Simulation summary

We ran DFT (r2SCAN) on sodium nickel nitride (Na2NiN) (P-3m1, No. 164) and found that its G-modulus is 29 GPa and its Young's modulus of elasticity is 74 GPa.
We ran r2SCAN+rVV10 on nickel palladium antimonide (Ni3PdSb3) (Cmcm, No. 63) and found that its ΔHf is -0.23 eV atom⁻¹.
When BiSnGeO5 (Pnn2, No. 34) is calculated with r2SCAN+rVV10, the ΔHf is -1.64 eV atom⁻¹.
When copper magnesium chromium telluride (CuMgCrTe3) (P3m1, No. 156) is calculated with r2SCAN+rVV10, the energy above the convex hull of competing phases is 82 meV atom⁻¹.
When LiSrLaAs2 (P63mc) is calculated with hybrid DFT (HSE06), the theoretical minimum vertical gap between the valence and conduction bands is 1.81 eV.
When BiOF (I-4, No. 82) is calculated with DFT (r2SCAN), the volume is 19.0 Å3/atom. In experiments on BiOF (P4/nmm), the volume is 14.66 Å³/atom (diffraction).
We ran DFT (r2SCAN) on BaGe2O4 (P-1, No. 2) and found that its calculated density is 4.91 g cm⁻³, its energy above the convex hull of competing phases is 30 meV atom⁻¹ and its atomisation energy per atom is 5.18 eV atom⁻¹.
We ran DFT (r2SCAN) on sodium cobalt hydride (NaCoH4) (Imma, No. 74) and found that its volume is 7.6 Å3/atom.
We ran r2SCAN+rVV10 on rhombohedral BaCN2 and found that its volume is 19.5 Å3/atom.
When SiSe (P21/c, No. 14) is calculated with r2SCAN+rVV10, the ΔHf is -0.33 eV atom⁻¹.
We ran DFT (r2SCAN) on titanium cobalt boride (TiCo3B) (P4/mbm, No. 127) and found that its ΔHf is -0.38 eV atom⁻¹.
When ZrIrBi intermetallic (F-43m, No. 216) is calculated with derived from the RPA on a second structure type (on r2SCAN's orbitals), the absolute RPA energy difference relative to the ZrBeSi-type structure is 415 meV atom⁻¹.